DFT results

[r2SCAN] Rh₅RuAl₆ (space group Cmmm): a = 4.209 Å, unit cell dimension b = 12.61 Å, unit cell dimension c = 5.955 Å, D_calc = 8.168 g/cm³, average distance from each atom to its closest neighbor = 2.565 Å
[r²SCAN+D3(BJ)] LuSe₅ (space group Cmcm), -1.5% (010) biaxial strain: a = 3.801 Å, unit cell dimension b = 14.95 Å, unit cell dimension c = 11.01 Å, D_calc = 6.048 g/cm³, average distance from each atom to its closest neighbor = 2.595 Å, minimum first-shell coordination distance d_min of Se = 2.409 Å
[r2SCAN] Y₃C (space group R3̄m), at a pressure of 1.5 GPa: a = 3.572 Å, unit cell dimension c = 27.27 Å, D_calc = 4.607 g/cm³, average distance from each atom to its closest neighbor = 2.742 Å, minimum first-shell coordination distance d_min of Y = 2.465 Å, largest Y–ligand distance in the first coordination shell = 3.803 Å
[HSE06] CaCoS₂O₈ (space group C2/m), +0.5% uniaxial deformation along [100]: a = 8.126 Å, unit cell dimension b = 5.223 Å, unit cell dimension c = 7.112 Å, D_calc = 3.205 g/cm³, average distance from each atom to its closest neighbor = 1.582 Å, minimum first-shell coordination distance d_min of O = 1.446 Å
[r²SCAN+rVV10] FeC₆Ge₂N₆ (space group P3̄) (remark: doubtful: the cell's symmetry or starting geometry may have kept it from a lower structure): a = 7.202 Å, unit cell dimension c = 5.211 Å, D_calc = 2.534 g/cm³
[r2SCAN] Ti₄FeAu₃ (space group P4/mmm), +1.5% (110) biaxial strain: a = 2.903 Å, unit cell dimension c = 15.13 Å, D_calc = 10.92 g/cm³, average distance from each atom to its closest neighbor = 2.724 Å, minimum first-shell coordination distance d_min of Fe = 2.519 Å, largest Fe–ligand distance in the first coordination shell = 2.575 Å
[r2SCAN] Ga₇P₂As₃Sb₂ (space group Cm): a = 29.00 Å, unit cell dimension b = 4.060 Å, unit cell dimension c = 5.727 Å, D_calc = 5.116 g/cm³, average distance from each atom to its closest neighbor = 2.442 Å, conventional-cell β = 101.4 °
[r2SCAN] Ag₁₃In₃ (space group Amm2): a = 8.404 Å, unit cell dimension b = 8.280 Å, unit cell dimension c = 8.338 Å, D_calc = 9.998 g/cm³, average distance from each atom to its closest neighbor = 2.894 Å, minimum first-shell coordination distance d_min of In = 2.879 Å
[r²SCAN+D3(BJ)] TiMoSe₄ (space group Cm): a = 12.77 Å, unit cell dimension b = 3.364 Å, unit cell dimension c = 5.913 Å, D_calc = 6.091 g/cm³, average distance from each atom to its closest neighbor = 2.528 Å, conventional-cell β = 99.40 °
[r²SCAN+rVV10] Ta₄MoSSe₉ (space group R3m), -1.2% (0001) biaxial strain: a = 3.372 Å, unit cell dimension c = 96.77 Å, D_calc = 8.170 g/cm³, average distance from each atom to its closest neighbor = 2.554 Å, minimum first-shell coordination distance d_min of S = 2.463 Å, largest S–ligand distance in the first coordination shell = 2.463 Å
[r2SCAN] HfZrCu₂Ga₂ (space group P6̄m2), -1% uniaxial deformation along [0001]: a = 4.204 Å, unit cell dimension c = 12.68 Å, D_calc = 9.179 g/cm³, average distance from each atom to its closest neighbor = 2.574 Å, minimum first-shell coordination distance d_min of Cu = 2.427 Å, largest Cu–ligand distance in the first coordination shell = 2.431 Å
[r2SCAN] MgCo2BiO6 (space group R3), -3% biaxial strain in the (0001) plane: a = 5.024 Å, unit cell dimension c = 13.46 Å, D_calc = 7.573 g/cm³, average distance from each atom to its closest neighbor = 1.923 Å, minimum first-shell coordination distance d_min of Mg = 2.038 Å, largest Mg–ligand distance in the first coordination shell = 2.097 Å
[PBEsol] BaSrFe₂O₆ (space group P4/mmm), spin-parallel state: a = 3.850 Å, unit cell dimension c = 7.687 Å, D_calc = 6.306 g/cm³, average distance from each atom to its closest neighbor = 2.072 Å
[r2SCAN] Hf₃Ti₃CoSeS (space group P6̄), -1.6% (0001) biaxial strain: a = 6.920 Å, unit cell dimension c = 3.480 Å, D_calc = 9.769 g/cm³, average distance from each atom to its closest neighbor = 2.559 Å, minimum first-shell coordination distance d_min of Se = 2.689 Å, largest Se–ligand distance in the first coordination shell = 2.766 Å
[r2SCAN] LiBa₂PtO₆ (space group P4/mmm): a = 3.947 Å, unit cell dimension c = 8.564 Å, D_calc = 7.129 g/cm³, average distance from each atom to its closest neighbor = 2.122 Å
[r2SCAN] InGa₂AlAs₄ (space group Pm), +1.5% uniaxial deformation along [100]: a = 7.178 Å, unit cell dimension b = 4.071 Å, unit cell dimension c = 7.092 Å, D_calc = 4.953 g/cm³, average distance from each atom to its closest neighbor = 2.480 Å, minimum first-shell coordination distance d_min of Ga = 2.439 Å
[r2SCAN] Zr₁₀CrW (space group P1̄), -0.8% (001) biaxial strain: a = 5.742 Å, unit cell dimension b = 6.731 Å, unit cell dimension c = 7.726 Å, D_calc = 7.432 g/cm³, average distance from each atom to its closest neighbor = 2.834 Å, minimum first-shell coordination distance d_min of Zr = 2.703 Å
[r2SCAN] In₃Al₂P₂Sb₃ (space group R3m), +1.2% uniaxial deformation along [11̄00]: a = 4.381 Å, unit cell dimension c = 53.05 Å, D_calc = 4.702 g/cm³, average distance from each atom to its closest neighbor = 2.589 Å, minimum first-shell coordination distance d_min of Al = 2.362 Å, largest Al–ligand distance in the first coordination shell = 2.679 Å
[r2SCAN] niobium diphosphide (space group C2/m): a = 8.871 Å, unit cell dimension b = 3.294 Å, unit cell dimension c = 7.558 Å, D_calc = 5.326 g/cm³, average distance from each atom to its closest neighbor = 2.462 Å, conventional-cell β = 119.0 °; vs measured: density 5.392 g/cm³ (X-ray)
[HSE06] Sr₂Zr₃O₈ (space group C2/m), at a pressure of 8 GPa: a = 11.48 Å, unit cell dimension b = 6.465 Å, unit cell dimension c = 5.405 Å, D_calc = 5.122 g/cm³, average distance from each atom to its closest neighbor = 2.104 Å, minimum first-shell coordination distance d_min of Zr = 2.024 Å
[r2SCAN] Sc8BiSbTe6 (space group Fmm2), -1% uniaxial strain along [010]: a = 8.450 Å, unit cell dimension b = 13.47 Å, unit cell dimension c = 14.62 Å, D_calc = 5.808 g/cm³, average distance from each atom to its closest neighbor = 2.941 Å, minimum first-shell coordination distance d_min of Bi = 2.970 Å
[rVV10] C₈H₈BrNO₂ (space group P2₁): a = 3.839 Å, unit cell dimension b = 9.098 Å, unit cell dimension c = 11.83 Å, D_calc = 1.865 g/cm³, average distance from each atom to its closest neighbor = 1.195 Å, conventional-cell β = 97.56 °; vs measured: a = 3.985, b = 9.108, c = 12.141 Å (single crystal, 296 K, single-crystal X-ray diffraction, on the paper's own axes)
[PBEsol] MgPbSSe (space group R3m), +2.4% uniaxial deformation along [0001]: a = 3.953 Å, unit cell dimension c = 20.47 Å, D_calc = 6.159 g/cm³, average distance from each atom to its closest neighbor = 2.766 Å, minimum first-shell coordination distance d_min of Pb = 3.000 Å, largest Pb–ligand distance in the first coordination shell = 3.003 Å
[r2SCAN] NaLiSn₄Cl₁₀ (space group I422), at a pressure of 6 GPa: a = 7.393 Å, unit cell dimension c = 12.68 Å, D_calc = 4.118 g/cm³, average distance from each atom to its closest neighbor = 2.689 Å, minimum first-shell coordination distance d_min of Li = 2.898 Å, largest Li–ligand distance in the first coordination shell = 2.898 Å
[HSE06] Nb₂Co₂GaBi (space group I4̄2d): a = 5.851 Å, unit cell dimension c = 11.66 Å, D_calc = 9.689 g/cm³, average distance from each atom to its closest neighbor = 2.463 Å
[r2SCAN] wolframite indium tantalate (space group P2/c), +1% (010) biaxial strain: a = 4.897 Å, unit cell dimension b = 5.752 Å, unit cell dimension c = 5.231 Å, D_calc = 8.111 g/cm³, average distance from each atom to its closest neighbor = 1.972 Å, minimum first-shell coordination distance d_min of In = 2.140 Å; vs measured: InTaO4 (P2/c): a = 4.829, b = 5.779, c = 5.159 Å (powder XRD, on the paper's own axes)
[r2SCAN] Cs2Lu2Bi2S (space group I4/mmm): a = 5.179 Å, unit cell dimension c = 19.84 Å, D_calc = 6.652 g/cm³, average distance from each atom to its closest neighbor = 3.074 Å, minimum first-shell coordination distance d_min of S = 2.590 Å, largest S–ligand distance in the first coordination shell = 2.590 Å
[PBEsol] Ti₂WPt₃ (space group P3m1), at a pressure of 6 GPa: a = 2.771 Å, unit cell dimension c = 13.43 Å, D_calc = 16.07 g/cm³, average distance from each atom to its closest neighbor = 2.683 Å, minimum first-shell coordination distance d_min of Ti = 2.648 Å, largest Ti–ligand distance in the first coordination shell = 2.844 Å
[HSE06] K₃Ag₃SbAs (space group R3m): a = 6.164 Å, unit cell dimension c = 22.15 Å, D_calc = 4.357 g/cm³, average distance from each atom to its closest neighbor = 2.966 Å, minimum first-shell coordination distance d_min of K = 3.365 Å, largest K–ligand distance in the first coordination shell = 4.210 Å
[r2SCAN] NaSbO3 (space group Cmcm), +1% uniaxial strain along [010]: a = 7.627 Å, unit cell dimension b = 7.794 Å, unit cell dimension c = 7.719 Å, D_calc = 5.580 g/cm³, average distance from each atom to its closest neighbor = 2.057 Å, minimum first-shell coordination distance d_min of Sb = 1.972 Å; vs measured: unstrained NaSbO3 (brizziite, R-3): density 4.82 g/cm³ (specific gravity)
[r2SCAN] Ba₂InP₂ (space group Cmc2₁), +0.5% (001) biaxial strain: a = 4.354 Å, unit cell dimension b = 16.62 Å, unit cell dimension c = 9.008 Å, D_calc = 4.599 g/cm³, average distance from each atom to its closest neighbor = 2.871 Å, minimum first-shell coordination distance d_min of P = 2.587 Å
[PBEsol] Al₂PAs (space group Pmn2₁), -2.4% uniaxial deformation along [010]: a = 3.972 Å, unit cell dimension b = 13.29 Å, unit cell dimension c = 6.483 Å, D_calc = 3.102 g/cm³, average distance from each atom to its closest neighbor = 2.377 Å, minimum first-shell coordination distance d_min of As = 2.430 Å